Experiment gives Bi2O3 (Pccn) a volume of 17.62 Å³/atom (293 K, diffraction). When ε-Bi2O3 in Pccn is calculated with GGA-PBEsol, the volume is 17.6 Å³ per atom.
In the lab, TlS (tetragonal, I4/mcm) shows a density of 7.62 g/cm³. When TlS in Immm is calculated with r2SCAN+rVV10, the density is 6.48 g/cm³, the energy above competing phases is 97 meV/atom and the cohesive energy is 2.95 eV/atom.